C9H8ClCoN3O3 in Cc by r2SCAN+rVV10 -> C44 3.8 GPa, C55 10.8 GPa, C66 34.1 GPa, C15 13.6 GPa, C25 16.5 GPa, C35 6.4 GPa
MnF5 in P21 by r2SCAN+U+rVV10 -> net spin moment 0.33 μB per atom
C9H21Cl2N3OPt in P-1 by r2SCAN+rVV10 shifted to the HSE06 gap -> n_∞ 1.69, electronic dielectric constant 2.85, refractive index n (λ = 589 nm) 1.71, birefringence in the long-wavelength limit 0.097, birefringence at 589 nm 0.104, Abbe number (ν_d) 44
Nb6MnRu in I4/mmm by r²SCAN -> heat of formation -0.09 eV atom⁻¹
CaMoRuP2 in I-4m2 by HSE06 -> calculated band gap 0.00 eV
TaFe4Ga in F-43m by r²SCAN -> net spin moment 1.30 μB per atom
La3Mg2Ga9 in Immm by r²SCAN -> interband imaginary permittivity ε″ at 0.5 eV 98, interband imaginary permittivity ε″ at 0.75 eV 56, interband imaginary permittivity ε″ at 1 eV 43, interband imaginary permittivity ε″ at 1.25 eV 38, interband imaginary permittivity ε″ at 1.5 eV 33, interband imaginary permittivity ε″ at 2 eV 28
Ti2MoGa3 in Cmmm by r²SCAN -> B_0 146 GPa
Sc6CSe5 in C2/m by r²SCAN -> mean atomic volume 19.2 Å3/atom
NbMn4Ir in F-43m by r²SCAN -> mean atoms-in-molecules (AIM) charge on Nb 1.11 e, mean atoms-in-molecules (AIM) charge on Mn 0.08 e, mean atoms-in-molecules (AIM) charge on Ir -1.44 e
VRh6Ga in P4/mmm by r²SCAN -> interband imaginary permittivity ε″ at 3 eV 19, interband imaginary permittivity ε″ at 5 eV 6.2
BaFe2S3 in Pm by r²SCAN -> Pugh's ratio B/G 2.03, longitudinal wave velocity 3.97 km s⁻¹, shear wave velocity 2.16 km s⁻¹, average speed of sound 2.41 km s⁻¹, characteristic Debye temperature Θ 255 K, minimum lattice thermal conductivity 0.58 W m-1 K-1 [lab value: BaFe2S3 (orthorhombic ladder structure, Cmcm): Debye temperature 244 K (calorimetric, specific heat below 4 K)]
NaYbNiWO6 in P21 by r2SCAN+U -> magnitude of the Yb spin magnetic moment with spin-orbit coupling 0.86 μ_B, magnitude of the Ni spin magnetic moment with spin-orbit coupling 1.70 μ_B
CaIrF6 in R-3 by r²SCAN -> C11 25.2 GPa, C12 -0.8 GPa, C13 15.7 GPa, C33 46.3 GPa, C44 26.2 GPa, C14 -12.9 GPa
RbCr2SnO8 in C2/m by r2SCAN+U -> EFG V_zz (Rb) -5.17 ×10²¹ V/m², η_Q(Rb) 0.17, abs(C_Q) for Rb 16.7 MHz, highest nuclear quadrupole resonance frequency of rubidium 8.39 MHz, EFG V_zz (Cr) 4.77 ×10²¹ V/m², η_Q(Cr) 0.37
NH4Te2 in I-42m by r2SCAN+rVV10 -> abs(C_Q) for H 0.209 MHz, highest nuclear quadrupole resonance frequency of hydrogen 0.158 MHz, EFG V_zz (Te) -69.1 ×10²¹ V/m², η_Q(Te) 0.00